First-principles data

[rVV10] Pb4F4I3Br [I4mm, tetragonal] (remark: without LO-TO splitting): highest optical phonon frequency at Γ = 258 cm⁻¹
[PET-MAD-S 1.6 (machine-learned potential)] MgAg2SnSe4 [P-42m, tetragonal] (remark: without LO-TO splitting): highest optical phonon frequency at Γ = 294 cm⁻¹
[DFT-PBEsol] CuAgZnIn [F-43m, cubic] (remark: without LO-TO splitting): highest optical phonon frequency at Γ = 157 cm⁻¹
[DFT-PBEsol] rhombohedral KNbO3 [R3m], -0.5% biaxial strain in the (10-10) plane (remark: without LO-TO splitting): highest optical phonon frequency at Γ = 574 cm⁻¹; vs expt.: unstrained KNbO3 (R3m): highest zone-centre phonon = 600 cm⁻¹ (A1(TO) frequency)
[HSE12] GaAlS2Se [Cm, monoclinic], (100)-plane biaxial strain: +0.5% (remark: without LO-TO splitting): highest optical phonon frequency at Γ = 504 cm⁻¹
[rVV10] Ga2Se2Te [R3m, rhombohedral] (remark: without LO-TO splitting): highest optical phonon frequency at Γ = 211 cm⁻¹
[DFT-PBEsol] BaCu3O4 [Cmmm] (remark: without LO-TO splitting): highest optical phonon frequency at Γ = 553 cm⁻¹
[DFT-r2SCAN] Ca4MgTe5 [Immm, orthorhombic], (001)-plane biaxial strain: +1% (remark: without LO-TO splitting): highest optical phonon frequency at Γ = 213 cm⁻¹
[HSE12s] MgYAu4 [F-43m] (remark: without LO-TO splitting): highest optical phonon frequency at Γ = 212 cm⁻¹
[PET-OMAD-S (machine-learned potential)] WVSi2 [P-6m2, hexagonal] (remark: without LO-TO splitting): highest optical phonon frequency at Γ = 445 cm⁻¹
[DFT-r2SCAN] LuZrTi2P2 [I4mm, tetragonal] (remark: without LO-TO splitting): highest optical phonon frequency at Γ = 356 cm⁻¹
[DFT (LDA)] HfPtSi [F-43m, cubic] (remark: without LO-TO splitting): highest optical phonon frequency at Γ = 267 cm⁻¹
[DFT-r2SCAN] MgHgZn2Se4 [R3m] (remark: without LO-TO splitting): highest optical phonon frequency at Γ = 308 cm⁻¹
[PET-OMAD-S+D3(BJ) (machine-learned potential)] BF2 [P21/c, monoclinic], under 4 GPa pressure (remark: without LO-TO splitting): highest optical phonon frequency at Γ = 1415 cm⁻¹
[PET-OMat-S (machine-learned potential)] K2SrIn [P4/mmm] (remark: without LO-TO splitting): highest optical phonon frequency at Γ = 99 cm⁻¹
[DFT-r2SCAN] In4GeS3 [I4/mmm], +2% uniaxial strain along [100] (remark: without LO-TO splitting): highest optical phonon frequency at Γ = 216 cm⁻¹